beta-Li3N [#194] | HSE06 | theoretical energy gap: 2.33 eV; vs experiment: Li3N (P6/mmm): band gap 2.2 eV (300 K)
B4 ZnO, (0001)-plane biaxial strain: -1.5% | HSE06@PBE | theoretical energy gap: 2.57 eV; vs experiment: unstrained ZnO (wurtzite, P63mc): band gap 3.2 eV
rock-salt BaS [Fm-3m], +1% biaxial strain in the (001) plane | PBEsol | theoretical energy gap: 1.98 eV; vs experiment: unstrained BaS (rock salt, Fm-3m): band gap 3.8 eV (indirect)
Ti2AgAl [#139] | PBEsol | theoretical energy gap: 0.00 eV
cubic Mg2Si | r2SCAN | theoretical energy gap: 0.44 eV; vs experiment: band gap 0.77 eV (antifluorite, 0 K, indirect)
cubic Li2S | PBE0 | theoretical energy gap: 5.05 eV
wurtzite InN, pressurized to 15 GPa | LDA (VWN) (remark: doubtful: the gap is so narrow that the bands may be crossed or inverted) | theoretical energy gap: 0.07 eV; vs experiment: InN (P63mc) at ambient pressure: band gap 0.7 eV (approximate)
AgZnP [#216] | AM05 | theoretical energy gap: 0.00 eV
ordered Ga0.5In0.5N [#115] | PBE0@PBE | theoretical energy gap: 1.94 eV; vs experiment: Ga0.5In0.5N (alloy, wurtzite, P63mc): band gap 1.75 eV (film, 295 K, optical absorption)
CsCl-type RbI [Pm-3m] | HSE06@PBE | theoretical energy gap: 4.32 eV; vs experiment: RbI (rocksalt, Fm-3m): band gap 6.1 eV
löllingite-type RuAs2, (001)-plane biaxial strain: +1% | GW (G0W0@PBEsol) | theoretical energy gap: 0.79 eV; vs experiment: unstrained RuAs2 (Pnnm): band gap 0.69 eV (powder, temperature-dependent resistivity)
CuRu3 [#187], with the lattice vectors of MoRu3 | PBEsol | theoretical energy gap: 0.00 eV